compound & space group & system & lab value & theory & remark & result \\
\hline
alpha-PbO2-type SnO$_{2}$ & Pbcn & uniaxial strain ε = -2.25% along [100] & unstrained SnO2 (rutile, P42/mnm): highest zone-centre phonon 782 cm⁻¹ (single crystal, B2g, Raman active) & DFT-PBEsol & without LO-TO splitting & highest Γ-point phonon frequency 718 cm-1 \\
PbAl2HfO6 & P4/mmm & at 6 GPa & - & DFT-PBE & - & V/N 10.1 Å3/atom \\
Zn4GeSiO8 & I-4 & - & - & DFT (LDA) & - & E$_{f}$ -2.08 eV per atom \\
Hf2CN & Imma & - & - & DFT-PBEsol & - & V/N 11.8 Å3/atom \\
KAlSTe & Pmm2 & under an applied pressure of 4.5 GPa & - & PET-OMat-S (machine-learned potential) & - & V/N 29.1 Å3/atom \\
β-GaSe & P6$_{3}$/mmc & - & GaSe (P-6m2): formation enthalpy -159 kJ/mol (298 K) & PET-OMat-S (machine-learned potential) & doubtful: it includes the strain energy of another functional's geometry & E$_{f}$ -0.57 eV per atom \\
La$_{2}$PdCuSb$_{4}$ & P-4m2 & -3% isotropic strain within the (001) plane & - & PET-MAD-S 1.6 (machine-learned potential) & - & elastic strain energy 13.66 meV atom⁻¹; mean in-plane stress (negative in compression) -2.878 GPa \\
PtCu$_{3}$Al$_{8}$ & C222 & -3% isotropic strain within the (100) plane & - & DFT-PBEsol & - & longest Cu–neighbour distance in the first coordination sphere 2.563 Å; out-of-plane strain normal to (100) 2.740 % \\
B$_{2}$NP & R3m & -2.4% (0001) biaxial strain, out-of-plane dimension fixed & - & PET-OMAD-S (machine-learned potential) & without LO-TO splitting & highest Γ-point phonon frequency 1025 cm-1 \\
SrZrNi$_{4}$P$_{4}$ & C2/m & -1% isotropic strain within the (100) plane & - & optB88-vdW & - & theoretical band-gap energy 0.00 eV \\
ordered Ga$_{0.5}$Al$_{0.5}$As$_{0.5}$P$_{0.5}$ & Pm & uniaxial strain ε = -3% along [010] & - & DFT-PBE & - & theoretical band-gap energy 0.95 eV \\
IrCo$_{3}$GeSi$_{3}$ & R3 & under an applied pressure of 4.5 GPa & - & DFT-PBEsol & without LO-TO splitting & highest Γ-point phonon frequency 423 cm-1 \\
ordered Ba$_{0.5}$Sr$_{0.5}$TiO$_{3}$ & P4mm & - & Ba0.5Sr0.5TiO3 (alloy, Pm-3m): electronic permittivity 5.43 (298 K, square of refractive index, film deposited at 25% OMR, refractive index squared), refractive index 2.45 (film, at 470 nm, 298 K) & DFT-PBE & - & lowest zone-centre optic mode frequency (negative when imaginary) -98.12 cm-1; mean high-frequency relative permittivity 5.902; long-wavelength refractive index n$_{∞}$ averaged over polarisation directions 2.429; extraordinary minus ordinary refractive index -0.173 \\
In$_{2}$GaAl$_{3}$N$_{6}$ & P31m & uniaxial strain ε = -1.2% along [0001] & - & MACE-MPA-0+D3(BJ) (machine-learned potential) & - & elastic strain energy 1.754 meV atom⁻¹; uniaxial tensile stress (negative in compression) -3.808 GPa \\
Ge4SSe3 & Pm & +2.4% biaxial strain in the (001) plane & - & HSE06@PBE & - & theoretical minimum direct band gap 1.564 eV \\
TiTa & Cmmm & uniaxial strain ε = -1.6% along [100] & - & DFT-PBEsol & - & lowest zone-centre optic mode frequency (negative when imaginary) 27.41 cm-1 \\